1. tetragonal TiAg (P4/nmm), (110) surface, 8.0 Å thin film: LDA E$_{vac}$ − E$_{F}$ 4.3 eV
2. MgNiF4 (Cmmm): PBEsol (remark: doubtful) harmonic average of the effective mass of holes over crystal directions 8.117 mₑ
3. monoclinic LuZrAu$_{4}$ (C2/m): PBE volume per atom 20 Å³ per atom
4. tetragonal CaN$_{2}$ (I4/mmm), (100) surface, 8.9 Å thin film: r2SCAN average nearest-neighbor distance 1.623 angstrom, film thickness measured between the outermost atomic centers 7.364 angstrom, minimum distance between any two atoms 1.199 angstrom
5. Na3BN2 (P21/c), Si substituting for B, 1 in 4: MACE-MPA-0 (machine-learned potential) substitution energy 2.0 eV
6. NiAsSe (P213), Ge substituting for As, 1 in 8: PBE cell parameter a 5.876 angstrom, average nearest-neighbor distance at the 4-coordinate dopant site 2.464 angstrom, relative change in volume per atom -0.186 %
7. SrPd2Ge2 (I4/mmm), (100) surface, 6.5 Å film: PET-OMAD-S (machine-learned potential) surface energy per unit area 0.9 J/m2
8. Hf2MoWO10 (Cm): PET-MAD-S 1.6 (machine-learned potential) maximum phonon frequency at Γ (simulation cell) 981.8 cm^-1
9. orthorhombic SnSi$_{2}$ (Imma), (100) surface, slab thickness 8.1 Å, H-passivated: PBEsol ionization potential (IP) 4.5 eV
10. monoclinic ordered Sb$_{2}$Se$_{1.25}$S$_{1.75}$ (Pm), neutral hydrogen interstitial, supercell of 40 atoms: r²SCAN+D3(BJ) largest atomic shift in the host crystal 0.230 angstrom
11. θ-Al2O3 (C2/m): PBE volume per atom 10 Å³ per atom [experiment: volume = 9.37 Å³/atom (diffraction)]
12. rhombohedral ZnSnSb$_{2}$ (R3m), (11$\bar{2}$0) surface, 8.9 Å thin film: MACE-MPA-0 (machine-learned potential) surface energy per unit area 0.3 J/m2
13. orthorhombic ordered W$_{0.5}$Mo$_{0.5}$O$_{3}$ (Pmc2$_{1}$), two-dimensional crystal, 2L: r²SCAN+rVV10 calculated direct band gap 1.996 eV
14. cubic CsPbBr$_{3}$: r2SCAN mass density 4.585 g/cc, average nearest-neighbor distance 3.218 angstrom, cell parameter a 5.944 angstrom, mean interatomic distance between bromine and its 2 nearest neighbouring atoms 2.972 angstrom [experiment: a = 5.874 Å (perovskite, high-temperature form); CsPbBr3 (orthorhombic, Pnma): density = 4.86 g/cm³]
15. CdI2-type PdTe$_{2}$, (10$\bar{1}$0) surface, 10.6 Å thin film: PBE surface energy per unit area 0.3 J/m2
16. monoclinic In$_{2}$AlPAs$_{2}$ (Cm): LDA longitudinal sound speed in the polycrystalline material 4.848 km/s, polycrystalline transverse sound velocity 2.645 km/s, Debye temperature from elastic constants 302.2 K
17. zinc-blende GaSb (F-43m), (110) surface, 4.3 Å film: PBE conduction band minimum below the vacuum level 3.6 eV [experiment: electron affinity = 4.06 eV (single crystal, (110) face, photoelectric threshold minus gap)]
18. tetragonal Fe$_{2}$PtNi$_{3}$ (P4/mmm), (110) surface, 3.6 Å thin film: WC (remark: doubtful: it includes the strain energy of another functional's geometry) surface energy per unit area 2.8 J/m2
19. rhombohedral MnZnTe$_{2}$ (R3m), neutral tellurium antisite on the manganese site, supercell of 28 atoms: HSEsol (remark: not the ground state) maximum local spin moment 4.434 μB
20. rhombohedral Ba$_{8}$HfZrO$_{12}$ (R$\bar{3}$): PBE (remark: doubtful: it includes the strain energy of another functional's geometry) formation energy -2.8 eV atom⁻¹
21. hexagonal ZrSeTe (P$\bar{6}$m2), arsenic incorporated on the tellurium sublattice, with 12.5% arsenic: PBEsol (remark: doubtful: the average over energy may be far from the value at the Fermi level itself, and can even change the other way) mean density of states in a window of roughly ±0.4 eV centred on E$_{F}$ 0.551 states/eV per atom
22. rhombohedral Pb$_{2}$CGe (R3m), (11$\bar{2}$0) surface, 9.9 Å thin film: PBEsol E$_{vac}$ − E$_{F}$ 4.0 eV
23. GaAl4 (C2/m), (001) surface, 18.2 Å film: PBEsol mean density of states in a window of roughly ±0.2 eV centred on E$_{F}$ 0.409 states/eV per atom
24. hexagonal W$_{3}$AlC$_{2}$ (P6$_{3}$/mmc): PBEsol cell parameter a 3.035 angstrom, lattice constant c 18.53 angstrom
25. ZrSiC2 (P63mc), (10-10) surface, 8.8 Å film: PBE average nearest-neighbor distance 1.952 angstrom, film thickness measured between the outermost atomic centers 8.091 angstrom, minimum distance between any two atoms 1.788 angstrom
26. Cd4SSe3 (Cm), (010) surface, 8.7 Å film: PBE ionization potential (IP) 5.9 eV
27. orthorhombic Mg$_{6}$CuSb (Amm2), neutral copper antisite on the antimony site, supercell of 32 atoms: r2SCAN mean outward NN displacement Δr around the defect -0.194 angstrom, largest atomic shift in the host crystal 0.404 angstrom
28. delta-WN (P-6m2), O substituting for N, 1 in 18: PBEsol mean density of states in a window of roughly ±0.4 eV centred on E$_{F}$ 0.455 states/eV per atom
29. orthorhombic SnGeSSe (Pmc2$_{1}$), (110) surface, 14.6 Å thin film: PBEsol average nearest-neighbor distance 2.496 angstrom, film thickness measured between the outermost atomic centers 12.89 angstrom, minimum distance between any two atoms 2.323 angstrom
30. NiAs-type MgTe, (10$\bar{1}$0) surface, 10.9 Å thin film: r2SCAN surface energy per unit area 0.5 J/m2
31. Bi4AsTe4I (C2/m): PBE cell parameter a 21.24 angstrom, cell length b 4.389 angstrom, lattice constant c 7.716 angstrom, mass density 7.178 g/cc, average nearest-neighbor distance 3.090 angstrom, conventional unit cell angle β 95.16 degrees
32. hexagonal TiNb$_{4}$AlC$_{2}$ (P$\bar{6}$m2), (11$\bar{2}$0) surface, 7.7 Å thin film: PBEsol average nearest-neighbor distance 2.277 angstrom, film thickness measured between the outermost atomic centers 6.093 angstrom, minimum distance between any two atoms 2.064 angstrom